Within DFT (r2SCAN), O substituting for C in Ti2CN in R-3m (25% O) is found to have a DOS within ~0.4 eV of EF of 0.340 states/eV per atom. The (110) surface of TiNbCu4 intermetallic in Amm2, orthorhombic (film 5.7 angstroms in thickness) was studied in DFT (PBEsol), where its workfunction equals 4.0 eV. a B2 AlNi(110) slab (film 16.4 angstroms in thickness) was studied in DFT (PBE), where its mean nearest-neighbour (NN) spacing equals 2.479 Å, its film thickness t from the outermost nuclear positions equals 14.48 Å and its shortest nearest-neighbor distance equals 2.420 Å. Within DFT (PBEsol), Na2Ag3Cl5 in C2/m (remark: without LO-TO splitting) is found to have a highest Γ-point phonon frequency of 198 cm-1. The (001) surface of epsilon-FeSi in P213 (6.6 Å film) was studied in DFT (PBEsol) (remark: doubtful), where its specific surface energy equals 2.7 J m⁻². Within DFT (PBEsol), the (110) surface of TiNbRu2 intermetallic in P4/mmm, tetragonal (film 8.6 angstroms in thickness) is found to have a workfunction of 4.5 eV. Within DFT (PBEsol), an ordered In0.5Al0.5P(110) slab in Pmc2_1, orthorhombic (film 10.4 angstroms in thickness) is found to have a mean nearest-neighbour (NN) spacing of 2.378 Å, a film thickness t from the outermost nuclear positions of 8.543 Å and a shortest nearest-neighbor distance of 2.267 Å. Within PET-OMat-S (machine-learned potential), InBAlAs3 in Imm2, orthorhombic is found to have an average volume per atom of 22 A^3/atom. B2 AlFe was studied in DFT (PBE), where its average volume per atom equals 12 A^3/atom. In experiments on it, the volume is 12.32 Å³/atom (diffraction). A neutral cobalt antisite on the aluminum site (Co_Al) (site 1 of 2) in CoPt2NiAl4 intermetallic in Amm2, orthorhombic (+1.5% biaxial strain in the (001) plane of the ordered structure, 32-atom supercell, referenced to the pure elements) was studied in PET-OMat-S (machine-learned potential), where its defect formation energy equals 1.4 eV. Within r²SCAN+D3(BJ), 4H-NbSe2 in P-6m2 is found to have an a of 3.458 Å and a lattice constant c of 25.24 Å. In experiments on it, a = 3.44, c = 25.24 Å (4Ha). a B27 TiSi(100) slab (film 9.7 angstroms in thickness) was studied in DFT (r2SCAN), where its theoretical band gap equals 0.0 eV. In experiments on bulk TiSi (Pnma), the band gap is 0 eV (metallic, no gap). Within PBE+rVV10L, a sheet of Hf2SSe2Te in Pm (2 layers) (remark: doubtful) is found to have a DOS within ~0.2 eV of EF of 0.101 states/eV per atom. WNbSe2Te2 in P3m1, trigonal was studied in PBE+D3(BJ), where its DOS within ~0.4 eV of EF equals 0.468 states/eV per atom. Within DFT (PBE), ordered Sn1.5Ge1.5N4 in P-6, hexagonal is found to have a K0 of 101 GPa. Within optB86b-vdW, the (100) surface of LaCoSi in P4/nmm (4.0 Å film) (remark: doubtful: it includes the strain energy of another functional's geometry) is found to have a specific surface energy of 1.4 J m⁻². Within PBE+D3(BJ), a neutral missing nitrogen atom (v_N) (next to 1 Si) in ZnSiN2 in P3m1, trigonal (relative to the pure elements, supercell of 36 atoms) (remark: doubtful: it includes the strain energy of another functional's geometry) is found to have a defect formation energy of 2.2 eV. Within PET-OMat-S+D3(BJ) (machine-learned potential), zinc-blende AlAs is found to have a K0 of 73 GPa. In the lab, AlAs (F-43m) shows a bulk modulus of 74 GPa (zincblende). A gallium-for-mercury substitution (Ga_Hg) (next to 4 S) in Cd4Hg2S3Se3 in P3m1, trigonal (Ga doping level: 25%) was studied in DFT (PBEsol) (remark: doubtful), where its total magnetic moment per cell equals 0.200 μ_B and its highest spin moment of any atom equals 0.096 μ_B. A neutral copper antisite on the ruthenium site (Cu_Ru) in RuCuAl4 intermetallic in R-3m, rhombohedral (24-site supercell) was studied in DFT (PBEsol), where its DOS within ~0.4 eV of EF equals 0.391 states/eV per atom. The (001) surface of rutile HfO2 in P42/mnm (8.0 Å film) was studied in revTPSS, where its IP equals 5.2 eV. Within revPBE+D3(BJ), BaSiN2 in Cmce, orthorhombic (remark: doubtful: it includes the strain energy of another functional's geometry) is found to have a formation energy per atom of -1.3 eV atom⁻¹. Within DFT (PBEsol), HfTi2N3 in P-3m1 is found to have an a of 3.059 Å, a lattice constant c of 7.423 Å, a crystallographic density Dx of 8.733 g/cm^3, a mean nearest-neighbour (NN) spacing of 2.143 Å and a shortest nearest-neighbor distance of 2.118 Å. ordered Hg0.5Zn0.5Te in P3m1, trigonal was studied in PBE+D3 (remark: doubtful: the gap is so narrow that the bands may be crossed or inverted), where its theoretical band gap equals 0.1 eV.